DFT results

As measured, HgSO4 (Pmn21) has a = 6.581, b = 4.785, c = 4.821 Å (diffraction, on the paper's own axes). When HgSO4 (Pmn21, #31) is calculated with vdW-DF-cx, the unit-cell edge length a is 6.600 Å, the cell parameter along the b axis is 4.805 Å and the unit-cell parameter c is 4.866 Å.

Experimentally, EuF2 (Fm-3m) has a = 5.796 Å (fluorite type). We ran revPBE on fluorite EuF2 and found that its unit-cell edge length a is 5.967 Å.

When RhGd (Pm-3m) is measured, a = 3.435 Å (CsCl type, 298 K). We ran PBEsol on RhGd (Pm-3m, #221) and found that its unit-cell edge length a is 3.405 Å.

In the lab, KN3 (I4/mcm) shows a = 6.09, c = 7.056 Å (tetragonal, 298 K). We ran revPBE+D3 on tetragonal KN3 and found that its unit-cell edge length a is 6.168 Å and its unit-cell parameter c is 7.152 Å.

In the lab, RhCeAs (Pnma) shows a = 7.535, b = 4.308, c = 7.365 Å (diffraction, on the paper's own axes). When RhCeAs (Pnma, #62) is calculated with BLYP, the unit-cell edge length a is 7.945 Å, the cell parameter along the b axis is 4.565 Å and the unit-cell parameter c is 7.236 Å.

When La5Si3 (I4/mcm) is measured, a = 7.95, c = 14.04 Å (Cr5B3 type). When La5Si3 (I4/mcm) is calculated with optB86b-vdW, the unit-cell edge length a is 7.974 Å and the unit-cell parameter c is 13.692 Å.

When L12 Au3Pd is calculated with revTPSS, the unit-cell edge length a is 4.026 Å.

Experimentally, NaBO2 (R-3c) has a = 11.925, c = 6.439 Å (X-ray diffraction). We ran HSE06 on NaBO2 (R-3c, #167) and found that its unit-cell edge length a is 11.879 Å and its unit-cell parameter c is 6.505 Å.

In experiments on ZnCr2S4 (Fd-3m), a = 9.98 Å (spinel). We ran LDA on spinel ZnCr2S4 (Fd-3m) and found that its unit-cell edge length a is 9.730 Å.

Experimentally, MgCO3 (R-3c) has a = 4.633, c = 15.016 Å (magnesite). We ran r2SCAN+D3 on magnesite (MgCO3) (R-3c) and found that its unit-cell edge length a is 4.625 Å and its unit-cell parameter c is 14.864 Å.

Measurements on AgTlCs2Br6 (Fm-3m) find a = 11.08 Å. We ran HSE06 on AgTlCs2Br6 (Fm-3m, #225) and found that its unit-cell edge length a is 11.228 Å.

As measured, ZrSnS3 (Pnma) has a = 9.188, b = 3.717, c = 13.839 Å (diffraction, on the paper's own axes). When ZrSnS3 (Pnma) is calculated with revPBE (remark: it relaxed far from the starting structure), the unit-cell edge length a is 10.953 Å, the cell parameter along the b axis is 3.764 Å and the unit-cell parameter c is 17.812 Å.

In the lab, PbSe (Fm-3m) shows a = 6.124 Å (halite, 298 K). We ran r2SCANh on rock-salt PbSe and found that its unit-cell edge length a is 6.167 Å.

Experimentally, MoI2 (Cmce) has a = 15.803, b = 12.562, c = 12.562 Å (diffraction, on the paper's own axes). We ran r2SCAN0 on MoI2 (Cmce) and found that its unit-cell edge length a is 16.718 Å, its cell parameter along the b axis is 12.736 Å and its unit-cell parameter c is 12.729 Å.

Measurements on Tl4CdI6 (P4/mnc) find a = 9.232, c = 9.601 Å (293 K, diffraction). We ran revPBE on Tl4CdI6 (P4/mnc) (remark: it relaxed far from the starting structure) and found that its unit-cell edge length a is 10.084 Å and its unit-cell parameter c is 10.384 Å.

In experiments on Cu2ZnSiS4 (Pmn21), a = 7.437, b = 6.4, c = 6.139 Å (single crystal, 296 K, single-crystal X-ray diffraction, on the paper's own axes). We ran PBE on Cu2ZnSiS4 (Pmn21) and found that its unit-cell edge length a is 7.389 Å, its cell parameter along the b axis is 6.467 Å and its unit-cell parameter c is 6.165 Å.

As measured, Na3Li(SO4)2·6H2O (R3c) has a = 8.44, c = 30.19 Å. When Na3Li(SO4)2·6H2O (R3c) is calculated with AM05, the unit-cell edge length a is 8.499 Å and the unit-cell parameter c is 30.570 Å.

As measured, Hf3N4 (I-43d) has a = 6.701 Å (Th3P4 type). When cubic Hf3N4 is calculated with vdW-DF3-opt2, the unit-cell edge length a is 6.679 Å.

Experimentally, IrNb (P4/mmm) has a = 2.85, c = 3.861 Å (diffraction). We ran vdW-DF-cx on CuAu-type IrNb and found that its unit-cell edge length a is 2.845 Å and its unit-cell parameter c is 3.862 Å.

In the lab, PbLi2GeS4 (I-42m) shows a = 6.522, c = 7.76 Å (tetragonal, 173 K). When PbLi2GeS4 (I-42m, #121) is calculated with r2SCAN0, the unit-cell edge length a is 6.504 Å and the unit-cell parameter c is 7.820 Å.

Experimentally, ReCl3 (R-3m) has a = 10.27, c = 20.37 Å. We ran rVV10 on ReCl3 (R-3m, #166) and found that its unit-cell edge length a is 10.435 Å and its unit-cell parameter c is 19.475 Å.

Experimentally, CoB (Pnma) has a = 5.25, b = 3.042, c = 3.956 Å (powder X-ray diffraction, on the paper's own axes). When CoB (Pnma, #62) is calculated with BLYP, the unit-cell edge length a is 5.311 Å, the cell parameter along the b axis is 3.080 Å and the unit-cell parameter c is 3.934 Å.

When Mo2S3 (P21/m, #11) is calculated with HSEsol, the unit-cell edge length a is 6.039 Å, the cell parameter along the b axis is 3.141 Å, the unit-cell parameter c is 8.545 Å and the unit cell parameter beta is 102.47 °.

As measured, ThOSe (P4/nmm) has a = 4.038, c = 7.019 Å (PbFCl type, X-ray diffraction). We ran r2SCAN0 on ThOSe (P4/nmm, #129) and found that its unit-cell edge length a is 4.024 Å and its unit-cell parameter c is 7.043 Å.

Measurements on MoLi2O4 (R-3) find a = 14.24 Å. When phenakite-type MoLi2O4 is calculated with rVV10, the unit-cell edge length a is 14.366 Å and the unit-cell parameter c is 9.587 Å.

When SnNb3 (Pm-3n) is measured, a = 5.29 Å (X-ray diffraction). We ran r2SCAN on A15 SnNb3 (Pm-3n, #223) and found that its unit-cell edge length a is 5.302 Å.

In the lab, CeCo3B2 (P6/mmm) shows a = 5.057 Å (298 K). We ran LAK on CeCo3B2 (P6/mmm) and found that its unit-cell edge length a is 5.232 Å and its unit-cell parameter c is 2.953 Å.

As measured, RbCl (Fm-3m) has a = 6.54 Å (rock salt, 298 K). When rock-salt RbCl (Fm-3m) is calculated with revTPSS, the unit-cell edge length a is 6.687 Å.

When ZrSe2 (P-3m1) is measured, a = 3.8, c = 6.19 Å (CdI2 type (C6)). When 1T-ZrSe2 (P-3m1, #164) is calculated with r2SCAN+D3, the unit-cell edge length a is 3.785 Å and the unit-cell parameter c is 6.171 Å.

When CaZn2N2 (P-3m1) is measured, a = 3.464, c = 6.01 Å (powder X-ray diffraction). We ran r2SCAN0 on CaZn2N2 (P-3m1) and found that its unit-cell edge length a is 3.432 Å and its unit-cell parameter c is 5.949 Å.

When VLaI5O16 (P21/c, #14) is calculated with PBE0, the unit-cell edge length a is 7.561 Å, the cell parameter along the b axis is 18.152 Å, the unit-cell parameter c is 12.720 Å and the unit cell parameter beta is 124.22 °.

Experiment gives TaB2 (P6/mmm) a = 3.078 Å (hexagonal). When hexagonal TaB2 is calculated with BEEF-vdW, the unit-cell edge length a is 3.100 Å and the unit-cell parameter c is 3.326 Å.